| compound | space group | system | method | V/N [Å³/atom] | expt. |
|---|---|---|---|---|---|
| Pt3InSb | P-6m2 | - | WC | 19 | - |
| Au1 In1 Sn2 | P4/mmm | - | GGA-PBEsol | 23 | - |
| La2O | P63mc | - | r²SCAN+rVV10 | 26 | - |
| Ruddlesden–Popper Sr3Ti2O7 | - | -0.8% biaxial strain in the (001) plane | rigid-ion Morse (force field) | 13 | unstrained Sr3Ti2O7 (I4/mmm): volume 12.92 Å³/atom (diffraction) |